| crystal | symmetry | case | theory | remark | result | observed |
|---|---|---|---|---|---|---|
| tetragonal Cs2I4Se | I4/mmm | +1.5% biaxial strain in the (001) plane | DD-RSH-CAM | - | calculated E_g (direct) 3.720 eV | - |
| cubic CuGa7 | Fm-3m | - | PBEsol | - | DOS near E_F (about ±0.2 eV) 0.322 states/eV per atom | - |
| tetragonal SrTiO3 | I4/mcm | - | rigid-ion Morse (force field) | doubtful | V/N 12.1 Å³/atom | volume 11.84 Å³/atom (diffraction) |
| trigonal CdPbSe3Sn | P3m1 | - | HSE06 | - | elastic Debye temperature θ_D 191.7 K | - |
| Mg2Bi2S4BrCl | Cm | - | MACE-MPA-0 (machine-learned potential) | - | G_H 21.25 GPa; Young's modulus (Voigt–Reuss–Hill average) 53.17 GPa; VRH Poisson's ratio 0.251; polycrystalline P-wave velocity 3.602 km/s; transverse elastic wave velocity in the polycrystal 2.077 km/s; elastic Debye temperature θ_D 238.2 K | - |
| orthorhombic CdSb2Sr2 | Cmc21 | -1% uniaxial strain along [001] | PBEsol | - | frequency of the lowest Γ-point optical mode (negative values denote imaginary frequencies) 51.00 1/cm | - |
| AgTlTe | Pnma | - | MACE-MPA-0 (machine-learned potential) | - | V/N 29.4 Å³/atom | volume 27.63 Å³/atom (diffraction) |
| tetragonal vanadium pentafluoride | P4/n | at 3 GPa | rVV10 | - | V/N 11.9 Å³/atom | VF5 (Pnma) at ambient pressure: volume 14.16 Å³/atom (diffraction) |
| Ti2PdAl3 | R-3m | on the lattice of Zr2PdAl3 | HSE12s | - | net magnetic moment μ 0.48 μB/atom | - |
| tetragonal Br5K2P | I4mm | - | SevenNet-l3i5 (machine-learned potential) | without LO-TO splitting | highest Γ-point phonon frequency 360 1/cm | - |
| hexagonal C4Ta3Zr | P-6m2 | - | HSE12+SOC | - | calculated energy gap 0.00 eV | - |
| tetragonal HgMgP4Si2 | I-4 | - | PBEsol | - | static k value 13.9 | - |
| tetragonal magnesium germanium phosphide | P-4m2 | -1% uniaxial strain along [100] | HSE03 | - | calculated energy gap 0.79 eV | unstrained MgGeP2 (sphalerite, F-43m): band gap 2.0 eV |
| trigonal Pt2S3Te | P3m1 | - | optB88-vdW | - | DOS near E_F (about ±0.2 eV) 0.247 states/eV per atom | - |
| hexagonal trichloroborane | P63/m | at 3 GPa | vdW-DF3-opt2 | - | V/N 20.3 Å³/atom | BCl3 (P63/m) at ambient pressure: volume 26.21 Å³/atom (diffraction) |
| ScCuPb | F-43m | - | r²SCAN | - | heat of formation -0.43 eV per atom | - |
| HfPdCuIn | F-43m | +1.5% biaxial strain in the (110) plane | r²SCAN | - | calculated energy gap 0.00 eV | - |
| rhombohedral Fr4P2Zn | R-3m | - | PBEsol | - | V/N 42.6 Å³/atom | - |
| beta-indium monoselenide | - | +0.5% uniaxial strain along [11-20] | PET-OMAD-S+D3(BJ) (machine-learned potential) | - | frequency of the lowest Γ-point optical mode (negative values denote imaginary frequencies) 20.93 1/cm | - |
| tetragonal Al2GaN3 | P4/nmm | - | r²SCAN | - | frequency of the lowest Γ-point optical mode (negative values denote imaginary frequencies) 152.7 1/cm; Tr(κ_L)/3 at room temperature 21.85 W/(m·K); phonon thermal conductivity perpendicular to the c-axis at room temperature 24.89 W/(m·K); κ_ph ∥ c at room temperature 15.79 W/(m·K); mean κ_lat of the monoisotopic crystal at room temperature 21.97 W/(m·K) | - |
| tetragonal CaNiP2Pd | I-4m2 | +1.2% uniaxial strain along [001] | rSCAN | - | DOS near E_F (about ±0.2 eV) 0.430 states/eV per atom | - |
| orthorhombic F2LiO4Sb3 | Amm2 | - | DD-RSH-CAM | - | calculated energy gap 4.54 eV | - |
| monoclinic Al4InP5 | Cm | - | PBEsol+D3(BJ) | - | V/N 20.8 Å³/atom | - |
| tetragonal AlAs5Ga2La2 | I-4m2 | - | HISS | - | calculated energy gap 0.70 eV | - |